We ran r2SCAN meta-GGA on LaPd2Ge2 [P4/nmm, no. 129] and found that its number of 5d electrons per lanthanum atom in filled states is 2.1, its EF-referenced center of mass of the occupied La 5d partial DOS is -2.50 eV, its number of 4f electrons per lanthanum atom in filled states is 0.2, its EF-referenced center of mass of the occupied La 4f partial DOS is -1.97 eV, its number of 4d electrons per palladium atom in filled states is 9.2 and its EF-referenced center of mass of the occupied Pd 4d partial DOS is -3.61 eV.
When C9H11NO5 [P2_1, no. 4] is calculated with r2SCAN+rVV10, the compression modulus is 15 GPa.
When AgCuS2 [Pmmm, no. 47] is calculated with r2SCAN meta-GGA, the ⟨q_Bader⟩(Ag) is 0.49 e, the ⟨q_Bader⟩(Cu) is 0.66 e and the ⟨q_Bader⟩(S) is -0.58 e.
We ran r2SCAN meta-GGA on Ni2VGa [P4/mmm, no. 123] and found that its reflectivity at 450 nm is 52 %, its reflectivity at 550 nm is 54 %, its reflectivity at 633 nm is 53 % and its reflectivity at 650 nm is 53 %.
We ran r2SCAN meta-GGA on Fe5Pd6Pt [Immm, no. 71] and found that its single-crystal elastic constant C44 is 93.0 GPa, its single-crystal elastic constant C55 is 106 GPa and its single-crystal elastic constant C66 is 93.6 GPa.
When Y2AgIn8 [P4/mmm] is calculated with r2SCAN meta-GGA, the ⟨q_Bader⟩(Y) is 1.48 e, the ⟨q_Bader⟩(Ag) is -0.53 e and the ⟨q_Bader⟩(In) is -0.30 e.
When CuAu-ordered Ga2SbAs is calculated with r2SCAN+rVV10, the formation energy is -0.29 eV atom⁻¹.
When Cs3Ru2As3 [P2_1/m, no. 11] is calculated with r2SCAN+rVV10, the formation energy is -0.51 eV atom⁻¹.
When LaCu2Al4Si [Pmm2, no. 25] is calculated with r2SCAN meta-GGA, the formation energy is -0.36 eV atom⁻¹.
When ErNiP [P6_3/mmc, no. 194] is calculated with r2SCAN meta-GGA, the λ at the reflectance dip is 400 nm and the reflectance at the local minimum of the reflection spectrum is 27 %.
We ran r2SCAN+rVV10 on AlHS [Pnnm, no. 58] and found that its hull distance is 41 meV/atom, its cohesive energy is 3.75 eV atom⁻¹ and its ρ is 1.95 g/cc.
When MgZrGa2 [P4/mmm, no. 123] is calculated with r2SCAN meta-GGA, the Re(ε) at 633 nm is 8.7 and the imaginary part of the dielectric constant at a wavelength of 633 nm is 24.
We ran r2SCAN meta-GGA on HfCoAs2 [P4/nmm] and found that its EFG Vzz (Hf) is -10.5 ×10²¹ V/m², its asymmetry parameter η of the Hf EFG tensor is 0.00, its absolute value of the nuclear quadrupole coupling constant of hafnium is 858 MHz, its highest ν_NQR(Hf) is 184 MHz, its EFG Vzz (Co) is 0.56 ×10²¹ V/m² and its asymmetry parameter η of the Co EFG tensor is 0.00.
Experimentally, NiO (Fm-3m) has a refractive index of 2.37 (at 671 nm) and an electronic permittivity of 5.43. When NiO [Fm-3m] is calculated with r2SCAN+U shifted to the HSE06 gap, the n(0) is 2.19, the optical dielectric constant is 4.78, the index of refraction at 589 nm is 2.25, the Abbe number is 25, the direct absorption edge (α = 1 μm⁻¹) is 4.99 eV and the computed onset–gap separation (E_onset − E_gap) is 0.51 eV.
We ran r2SCAN meta-GGA on LaMg3 [P6_3/mmc, no. 194] and found that its ⟨q_Bader⟩(La) is 0.73 e and its ⟨q_Bader⟩(Mg) is -0.24 e.
When BaSr3Pd [Cmmm] is calculated with r2SCAN+rVV10, the L* value is 82, the CIE 1976 a* coordinate is -2, the b* is 14 and the C*ab is 14.
We ran r2SCAN + SOC on KLiS [P63/mmc] and found that its SOC-induced valence-band spin splitting is 0.00 meV, its linear-in-k valence-band spin-splitting parameter is 0.00 eV Å, its conduction-band spin splitting is 0.00 meV and its conduction-band spin-splitting coefficient α is 0.00 eV Å.
We ran r2SCAN+U on Ba3Cu3Sc4O12 [I4/mcm, no. 140] and found that its magnetic moment per atom is 0.14 Bohr magnetons per atom.
When C28H28CuN14 [P-1, no. 2] is calculated with r2SCAN+rVV10, the avg. Bader vol. (Cu) is 9.6 Å3, the avg. Bader vol. (C) is 10.3 Å3, the avg. Bader vol. (N) is 13.4 Å3 and the avg. Bader vol. (H) is 5.9 Å3.
When Na2Er2B2TeO10 [P2_1/c, no. 14] is calculated with r2SCAN meta-GGA, the modulus of elasticity in shear is 50.8 GPa, the modulus of elasticity is 133 GPa, the ν is 0.30, the ρ is 5.71 g/cc, the bulk modulus is 112 GPa and the universal elastic anisotropy index is 0.58.
We ran r2SCAN+U shifted to the HSE06 gap on Na2GaVF8 [Cmmm, no. 65] and found that its direct absorption edge (α = 1 μm⁻¹) is 6.93 eV, its computed onset–gap separation (E_onset − E_gap) is 3.30 eV, its direct absorption edge (α = 10 μm⁻¹) is 7.20 eV, its coefficient of direct absorption for 589 nm light is 0.00 per μm and its photovoltaic efficiency limit of a 0.5 μm film from direct optical transitions is 0.0 %.
We ran r2SCAN meta-GGA on Ho6WO12 [R-3, no. 148] and found that its avg. Bader vol. (Ho) is 13.0 Å3, its avg. Bader vol. (W) is 8.7 Å3 and its avg. Bader vol. (O) is 13.7 Å3.
When Sr2Pd3AlSi4 [P-4m2] is calculated with r2SCAN meta-GGA, the imaginary part of the dielectric constant due to interband transitions at 3 eV is 9.2 and the imaginary part of the dielectric constant due to interband transitions at 5 eV is 6.9.
When SrPt3 [R-3m, no. 166] is calculated with r2SCAN meta-GGA, the Re(ε) at 633 nm is -8.5 and the imaginary part of the dielectric constant at a wavelength of 633 nm is 23.